Computed values

Compound & Space group & System & Functional & Remark & Result & experiment \\
\hline
monoclinic ordered Ge$_{0.5}$Si$_{2.5}$N$_{4}$ & Pm & - & optB88-vdW & - & formation enthalpy -1.05 eV atom⁻¹ & - \\
rock-salt VO & Fm-3m & - & RPBE & not the ground state; doubtful & formation enthalpy -1.37 eV atom⁻¹ & formation enthalpy = -432 kJ/mol, or -2.24 eV/atom (cubic) \\
monoclinic Ga$_{5}$InN$_{6}$ & Cm & - & GFN1-xTB (tight binding) & - & volume per atom 13.6 Å³ per atom & - \\
rhombohedral Bi$_{2}$ZrMg & R$\bar{3}$m & - & MACE-MPA-0 (machine-learned potential) & - & elastic tensor component C$_{44}$ 26.18 GPa; Poisson's ratio (Voigt–Reuss–Hill average) 0.327; longitudinal wave speed c$_{L}$ in a polycrystal 3.102 km/s; transverse sound velocity v$_{t}$ of the polycrystalline aggregate 1.573 km/s; θ$_{D}$ from the mean sound velocity 173.9 K & - \\
wurtzite GaN & P63mc & at 1.5 GPa & DFT-PBE & doubtful: it includes the strain energy of another functional's geometry & enthalpy difference with respect to the P63/mmc structure -409.5 meV per atom & - \\
orthorhombic CoCuKF$_{5}$ & Imma & - & PBE+U & - & net spin moment 0.25 μ_B/atom & - \\
half-Heusler TiPtGe & F-43m & -1% biaxial strain in the (111) plane & PET-MAD-S 1.6 (machine-learned potential) & - & elastic strain energy 2.989 meV per atom; mean in-plane stress σ$_{∥}$ (positive = tensile) -2.837 GPa & - \\
tetragonal K$_{2}$HF & P4/mmm & (110)-plane biaxial strain: +2% & PET-MAD-S 1.6 (machine-learned potential) & - & volume per atom 20.8 Å³ per atom & - \\
rhombohedral ordered Cd$_{0.2}$Zn$_{0.8}$S$_{0.8}$Se$_{0.2}$ & R3m & uniaxial strain ∥ [11$\bar{2}$0]: -3.6%, transverse dimensions constant & DFT-PBEsol & - & avg. NN distance r$_{NN}$ 2.324 Å; shortest center-to-vertex distance in the Zn coordination polyhedron 2.289 Å; maximum first-shell bond length around zinc 2.413 Å & - \\
trigonal In$_{2}$BiLaO$_{6}$ & P$\bar{3}$m1 & (0001)-plane biaxial strain: -1.6% & PBEsol0 & - & calculated band-gap energy 3.04 eV & - \\
trigonal Mo$_{3}$TaS$_{5}$Se$_{3}$ & P3m1 & (0001)-plane biaxial strain: +2% & rev-vdW-DF2 & - & net spin moment 0.03 μ_B/atom & - \\
orthorhombic ordered Sc$_{0.5}$Ga$_{0.25}$Al$_{0.25}$N & Imm2 & - & DFT-PBEsol & - & maximum first-shell bond length around scandium 2.282 Å & - \\
orthorhombic ordered Hf$_{0.5}$Ti$_{0.5}$NbO$_{4}$ & Cmm2 & - & DFT-PBEsol & - & largest local spin magnetic moment μ$_{spin}$ 0.487 μB & - \\
Cs$_{3}$TaNb$_{2}$O$_{9}$ & Cm, monoclinic & fixed Rb$_{3}$TaNb$_{2}$O$_{9}$ cell & DFT-PBEsol & - & avg. NN distance r$_{NN}$ 2.087 Å; mean distance between the cesium site and the 12 closest atoms 2.866 Å & - \\
rhombohedral ordered In$_{0.5}$GaAl$_{0.5}$S$_{3}$ & R3 & - & SevenNet-l3i5 (machine-learned potential) & without LO-TO splitting & highest phonon wavenumber at q = 0 (without LO–TO splitting) 343 cm^-1 & - \\
epsilon-GaSe & - & - & revPBE+D3 & - & volume per atom 25.6 Å³ per atom & volume = 24.14 Å³/atom (diffraction) \\